First-principles data

crystal; symmetry; system; experimental value; method; result
CdP4; P21/c; +0.75% uniaxial strain along [001]; "CdP4 (P21/c): a = 5.27, b = 5.19, c = 7.66 Å (X-ray diffraction, on the paper's own axes); unstrained CdP4 (monoclinic, P21/c): density = 3.9 g/cm³"; DFT-PBEsol; "lattice constant a 5.211 Å; lattice constant b 5.111 Å; lattice constant c 7.658 Å; density 3.899 g/cm³; mean distance to the nearest neighbour 2.273 Å; shortest distance from P to its first shell of neighbours 2.186 Å"
orthorhombic AgNO₂; Imm2; +2.4% [100] uniaxial strain, lateral dimensions fixed; -; rVV10; electron effective mass 1.72 m_e
cubic K₂AgGaCl₆; Fm-3m; -; -; DFT-PBEsol; formation energy -1.4 eV/atom
cubic RhCuAl₂; Fm-3m; -; -; LDA (VWN); "density of states within about 0.2 eV of the Fermi level 0.360 states/eV per atom; mean Fermi velocity 8.434 10⁵ m/s"
C-type Lu₂Si₂O₇; -; +1% equibiaxial strain in (010); unstrained Lu2Si2O7 (C2/m): optical gap = 7.15 eV (10 K, exciton peak in synchrotron VUV luminescence excitation); DFT-PBEsol; calculated smallest direct gap 4.593 eV
monoclinic WSnSi; Cm; -; -; PET-OMAD-S (machine-learned potential); "shear modulus (Hill average) 118.0 GPa; Young's modulus (Hill average) 288.3 GPa; Poisson's ratio (Hill average) 0.222; longitudinal speed of sound in a polycrystal 5.423 km/s; transverse speed of sound in a polycrystal 3.242 km/s; elastic Debye temperature 421.2 K"
hexagonal WAsI; P-6m2; -; -; SCAN; density of states at the Fermi level 0.830 states/eV per atom
perovskite-type ErRh₃C; -; -; -; DFT-PBEsol; "lattice constant a 4.113 Å; density 11.64 g/cm³; mean distance to the nearest neighbour 2.227 Å"
NbW2S6; -; sheet, -1% biaxial strain in its plane; -; r²SCAN+rVV10; density of states within about 0.2 eV of the Fermi level 0.370 states/eV per atom
tetragonal WMoN; I-4m2; -; -; DFT-r2SCAN; volume 12 Å³/atom
LaLuAl2O6; P-3m1; +0.75% biaxial strain in the (11-20) plane; -; DFT-PBE; electron effective mass 0.38 m_e
LaYAl2O6; R32; -; -; DFT-PBE; "lattice constant a 5.362 Å; lattice constant c 13.00 Å; density 5.813 g/cm³; mean distance to the nearest neighbour 2.003 Å"